Computed values

According to PBE, Mn₄GaP₈ (I4₁/a) has a maximum atom-resolved spin moment of 0.170 Bohr magnetons. According to LDA, BiSbSe3 (Cm) has a softest optical mode frequency at q = 0 (negative if unstable) of 35.66 cm⁻¹. According to LDA, Nb₂O₅ (Pmmn) has a total energy with respect to the Pbam structure of -118.4 meV atom⁻¹. According to LDA, Co₃NiSiGe (P3m1) has a density of states within about 0.2 eV of the Fermi energy of 0.935 states/eV per atom, a spin polarisation of the electronic states near the Fermi level of -4.08 % and a maximum atom-resolved spin moment of 0.169 Bohr magnetons. According to CHGNet 0.3.0 (machine-learned potential), ordered SrHf₀.₅Ti₀.₅O₃ (P4/mmm) has a cell volume per atom of 13.3 Å^3/atom. At the rSCAN level, Cr3Hf2ZrN6 (Amm2) (at 8 GPa) shows a density of states within about 0.4 eV of the Fermi energy of 0.271 states/eV per atom, a spin polarisation of the electronic states near the Fermi level of 7.19 % and a maximum atom-resolved spin moment of 2.786 Bohr magnetons. At the LDA level, ZrSSe (C2) (keeping the SnSSe lattice) shows a calculated band-gap energy of 0.00 eV. As measured, ZrSSe (P-3m1) has a band gap of 1.46 eV (single crystal, n-type, approximate). At the PBE level, Cs₄MnNi₃F₁₂ (R3̄m) shows a maximum atom-resolved spin moment of 4.961 Bohr magnetons. At the PET-OMAD-S+D3(BJ) (machine-learned potential) level, BaHfS3 (P4mm) shows a softest optical mode frequency at q = 0 (negative if unstable) of 47.67 cm⁻¹. At the SevenNet-0 (machine-learned potential) level, In₂AlAs₃ (P3m1) shows a compression modulus of 50 GPa. According to PBEsol, wurtzite HgSe (P63mc) (remark: doubtful) has a single-crystal elastic constant C44 of 11.54 GPa, a Poisson's ratio (Voigt–Reuss–Hill average) of 0.379, a longitudinal wave speed cL in a polycrystal of 2.934 km s⁻¹, a polycrystalline shear wave velocity of 1.295 km s⁻¹ and a θD from elastic constants of 141.6 K. In experiments on HgSe (F-43m), the Poisson's ratio is 0.361 (isotropic average of measured elastic constants). In experiments on HgSe (zincblende, F-43m), the Debye temperature is 151 K (from elastic constants, low-temperature limit). According to PET-MAD-S 1.6 (machine-learned potential), breithauptite (NiSb) (P6₃/mmc) ((0001) in-plane biaxial strain of +1%) has an energy difference ΔE with respect to the unstrained lattice of 1.773 meV atom⁻¹ and a mean biaxial stress (tension positive) of 1.663 GPa. At the PBEsol level, LuNbO4 (P-4m2) (at 5 GPa) (remark: doubtful) shows a calculated band-gap energy of 1.71 eV. At the PBE level, cubic BaF₂ (Fm3̄m) ((110) in-plane biaxial strain of -2%) (remark: without LO-TO splitting) shows a highest phonon wavenumber at q = 0 (without LO–TO splitting) of 251 cm⁻¹. As measured, unstrained BaF2 (fluorite, Fm-3m) has a highest zone-centre phonon of 240.9 cm⁻¹ (single crystal, 300 K, Raman spectroscopy). According to LAK, InCu2 (P-3m1) has a density of states within about 0.2 eV of the Fermi energy of 0.292 states/eV per atom. At the LDA level, MnH2O2 (P-3m1) (on the lattice of MgH2O2) (remark: doubtful) shows an effective mass of electrons of 1.16 m_0.